{"compound": "paraelectric LN", "space_group": "R3̄c", "system": "(0001) biaxial strain, ε = -4.5%", "method": "PBEsol", "theoretical bandgap energy [eV]": 2.56, "observed": "unstrained LiNbO3 (R3c): band gap = 3.76 eV (powder, diffuse reflectance)"}
{"compound": "In₂Ga₂Se₃Te", "system": "isolated sheet, +0.75% equibiaxial in-plane strain", "method": "HSE06@PBE", "theoretical bandgap energy [eV]": 1.83}
{"compound": "AuCu₂Sn₃", "space_group": "Cm", "system": "(001) biaxial strain, ε = -0.75%", "method": "r2SCAN", "lattice parameter along the a axis [angstrom]": 12.60, "unit-cell edge length b [angstrom]": 4.203, "c lattice constant [angstrom]": 9.051, "calculated density [g/cm3]": 9.428, "average nearest-neighbor distance [angstrom]": 2.608, "shortest Cu–neighbor distance in the first coordination shell [angstrom]": 2.492}
{"compound": "PbSiGe₂", "space_group": "P4̄m2", "system": "fixed SnSiGe₂ cell", "method": "PBE", "remark": "doubtful", "DOS within ~0.2 eV of E_F [states/eV per atom]": 0.076}
{"compound": "CuFeSeTe", "space_group": "Pmm2", "system": "-0.8% biaxial strain in the (001) plane", "method": "rev-vdW-DF2", "net spin moment [Bohr magnetons per atom]": 0.00}
{"compound": "vanadium mononitride", "space_group": "P6̄2m", "method": "PBEsol", "theoretical bandgap energy [eV]": 0.00, "observed": "VN (NaCl type, Fm-3m): band gap = 0 eV (a metal, no gap)"}
{"compound": "Ba₂TiSnO₆", "space_group": "P4/mmm", "system": "uniaxial [001] strain of +1%", "method": "PET-MAD-S 1.6 (machine-learned potential)", "total energy per atom referenced to zero strain [meV atom⁻¹]": 1.040, "stress along the uniaxial loading direction (positive for tension) [GPa]": 2.450}
{"compound": "NbNiSi", "space_group": "F4̄3m", "method": "PET-OMat-S (machine-learned potential)", "E_f [eV per atom]": -0.38}